compound & space group & system & experimental value & theory & remark & result \\
\hline
Ba2SrCaSb2 & P-4m2, tetragonal & - & - & optB88-vdW & - & lowest zone-center optical phonon frequency (negative if imaginary) 41.32 cm⁻¹ \\
HfVS4 & P2/m & - & - & HISS & - & maximum local spin moment 1.108 Bohr magnetons \\
La2PdCuGe2 & P-6m2 & - & - & PBEsol & - & basal-plane ρλ 16.94 10⁻¹⁶ Ω m²; Poisson's ratio (Voigt–Reuss–Hill average) 0.320; isotropic aggregate VP 4.261 km s⁻¹; transverse sound velocity vt of the polycrystalline aggregate 2.193 km s⁻¹; θD from elastic constants 261.5 K \\
CoSi & Pnma & +2.4% biaxial strain in the (001) plane, other dimensions held & - & LDA & - & calculated bandgap energy 0.0 eV \\
Co4Mn3Fe & Im-3m, cubic & - & - & PBEsol & without LO-TO splitting & top zone-centre optical mode 321 cm⁻¹ \\
Li2Tl2STe3 & C2, monoclinic & (001) in-plane biaxial strain of -0.5% & - & MACE-MPA-0 (machine-learned potential) & without LO-TO splitting & top zone-centre optical mode 346 cm⁻¹ \\
Ag8Al & I4/mmm & +3% biaxial strain in the (110) plane & - & EAM (force field) & - & average volume per atom 17 Å3/atom \\
HfTi2Te6 & P-31m, trigonal & (0001) in-plane biaxial strain of -3% & - & r2SCAN+rVV10 & - & average volume per atom 28 Å3/atom \\
GaPOS3 & P1 & - & - & PBEsol & doubtful & harmonic mean of the directional hole effective masses 1.246 mₑ \\
B5N4Sb & I-4 & - & - & PBEsol & - & K0 244 GPa \\
MgZnHfO4 & Imma, orthorhombic & - & - & HSE06 & - & calculated min. direct gap 5.068 eV \\
Cd4SSe2Te & Cm, monoclinic & - & - & optB88-vdW & - & average electron effective mass 0.06 mₑ \\
LiAgGa2Te4 & I-4, tetragonal & - & - & DD-RSH-CAM & - & calculated min. direct gap 2.141 eV \\
Sn4AsI2Br3 & C2/m & - & - & r2SCAN+SOC & doubtful: it includes the strain energy of another functional's geometry & energy of mixing ΔE_mix (reference states: Sn4AsI5 and Sn4AsBr5, both in space group C2/m) 1.688 meV/atom \\
BaAlGaSiSe6 & P1, triclinic & - & - & SOGGA11 & doubtful: it includes the strain energy of another functional's geometry & heat of formation -0.8 eV/atom \\
ordered Mg0.2Cd0.8Te & Imm2, orthorhombic & - & - & HSE06 & - & calculated bandgap energy 1.8 eV \\
ordered Hf0.5Ti0.5O2 & P2/c, monoclinic & - & - & PBEsol & - & lowest zone-center optical phonon frequency (negative if imaginary) 105.8 cm⁻¹; mean κ_lat (T = 300 K) 6.668 W/(m·K); mean phonon thermal conductivity κph at 300 K, excluding phonon-isotope scattering 6.682 W/(m·K) \\
rutile stannic oxide & P42/mnm, tetragonal & +2.4% strain applied along the [100] axis & unstrained SnO2 (P42/mnm): volume = 11.97 Å³/atom (diffraction) & optB88-vdW & - & average volume per atom 13 Å3/atom \\
Ge7C & Cm, monoclinic & - & - & PBEsol & - & average volume per atom 20 Å3/atom \\
La2ScCu & P4mm & - & - & HSE06 & doubtful & near-Fermi-level density of states (DOS, window half-width ≈ 0.2 eV) 0.967 states/eV per atom \\
RbBrF2 & P63/mmc, hexagonal & +2% (0001) biaxial strain, out-of-plane dimension fixed & - & PBEsol & - & strain energy per atom 1.760 meV/atom; mean in-plane stress (negative in compression) 0.578 GPa \\
YNiNS & R-3m, rhombohedral & - & - & r2SCAN+D3(BJ) & - & average volume per atom 16 Å3/atom \\
Pt3Cd & Pm-3m, cubic & +1.6% (001) biaxial strain, out-of-plane dimension fixed & - & r2SCAN & - & calculated bandgap energy 0.0 eV \\
Ta3Pb & Cmcm, orthorhombic & - & - & PET-OMat-S (machine-learned potential) & - & lowest zone-center optical phonon frequency (negative if imaginary) 55.15 cm⁻¹ \\
TiNiSi4 & R-3m, rhombohedral & +1.5% strain applied along the [11-20] axis & - & PET-OMat-S (machine-learned potential) & - & lowest zone-center optical phonon frequency (negative if imaginary) 150.7 cm⁻¹ \\
HfCu4Zn & F-43m & - & - & PBEsol & - & Poisson's ratio (Voigt–Reuss–Hill average) 0.301; isotropic aggregate VP 4.923 km s⁻¹; transverse sound velocity vt of the polycrystalline aggregate 2.628 km s⁻¹; θD from elastic constants 369.9 K \\
Li2LaYTe4 & P2/m, monoclinic & - & - & HSE06 & - & calculated bandgap energy 1.7 eV \\
Ga2AlNAs2 & I-4m2, tetragonal & at 5 GPa & - & PET-OMat-S (machine-learned potential) & - & average volume per atom 18 Å3/atom \\
Cd3HgZn2Te6 & Cm, monoclinic & +3% (100) biaxial strain, out-of-plane dimension fixed & - & HISS & - & calculated min. direct gap 1.460 eV; strain energy per atom 16.83 meV/atom; mean in-plane stress (negative in compression) 2.591 GPa \\
wurtzite InSb & P63mc & +1.5% shear strain between [0001] and [1-100] & unstrained InSb (zincblende, F-43m): band gap = 0.17 eV (300 K) & TPSS & - & calculated bandgap energy 0.0 eV \\
MgTiPtPd & F-43m, cubic & - & - & SOGGA11 & - & lowest zone-center optical phonon frequency (negative if imaginary) 72.56 cm⁻¹ \\
ZrAuCu2 & Pmm2, orthorhombic & - & - & PBEsol & - & near-Fermi-level density of states (DOS, window half-width ≈ 0.2 eV) 0.524 states/eV per atom; average electron speed at the Fermi level 4.880 10⁵ m/s; shear modulus (VRH average) 40.18 GPa; E_VRH 110.6 GPa; unscreened plasma energy averaged over polarisation directions 5.057 eV; orientation-averaged ρλ product 10.99 10⁻¹⁶ Ω m² \\